In the lab, unstrained Mg2Sn (Fm-3m) shows a volume of 25.73 Å³/atom (diffraction). Within PET-MAD-S 1.6 (machine-learned potential), antifluorite Mg2Sn in Fm-3m (+1.5% biaxial strain in the (001) plane) is found to have a volume of 26.2 Å³ per atom. the aluminum boride AlB2 in P6/mmm was studied in r²SCAN, where its volume equals 8.4 Å³ per atom. When Cd (P63/mmc) at ambient pressure is measured, the volume is 21.59 Å³/atom (diffraction). Within r²SCAN, hcp Cd in P63/mmc (at p = 2 GPa) is found to have a volume of 20.9 Å³ per atom. Experiment gives BaSi2 (P-3m1) a volume of 25.20 Å³/atom (diffraction). the barium silicide BaSi2 in R-3m was studied in GGA-PBE, where its volume equals 27.7 Å³ per atom. As measured, unstrained NbC (Fm-3m) has a volume of 11.16 Å³/atom (diffraction). Within GGA-PBE, B1 NbC (under biaxial strain of +2% in the (001) plane) is found to have a volume of 11.6 Å³ per atom. As measured, Na (Im-3m) has a volume of 37.71 Å³/atom (5 K, diffraction). Na in R-3m was studied in MACE-MPA-0 (machine-learned potential), where its volume equals 36.6 Å³ per atom. Within GGA-PBEsol, β-CoAl is found to have a volume of 11.2 Å³ per atom. Within SevenNet-0 (machine-learned potential), GeSiC2 in R3m is found to have a volume of 11.6 Å³ per atom. Li8Se3S in Pm-3m was studied in PET-OMat-S (machine-learned potential), where its volume equals 17.4 Å³ per atom. As measured, unstrained TaGa3 (I4/mmm) has a volume of 16.05 Å³/atom (diffraction). Within r²SCAN, D022 TaGa3 (under biaxial strain of +1.2% in the (001) plane) is found to have a volume of 15.8 Å³ per atom. In the lab, SnTe (Fm-3m) shows a volume of 31.11 Å³/atom (diffraction). Within GGA-PBE, β-SnTe is found to have a volume of 32.7 Å³ per atom. Experiment gives BaS (Fm-3m) at ambient pressure a volume of 32.58 Å³/atom (diffraction). B1 BaS (at p = 3 GPa) was studied in PET-OMAD-S (machine-learned potential), where its volume equals 30.1 Å³ per atom. Experiment gives unstrained YIn3 (Pm-3m) a volume of 24.33 Å³/atom (diffraction). Within PET-MAD-S 1.6 (machine-learned potential), AuCu3-type YIn3 in Pm-3m (+0.5% biaxial strain in the (001) plane) is found to have a volume of 24.7 Å³ per atom. Within EAM (force field), NiCu2 in Immm is found to have a volume of 11.5 Å³ per atom. Within DFT-LDA, HfNiSi in F-43m is found to have a volume of 15.2 Å³ per atom. GaBAs2 in R3m (+3% axial strain in the [0001] direction) was studied in r²SCAN, where its volume equals 18.5 Å³ per atom.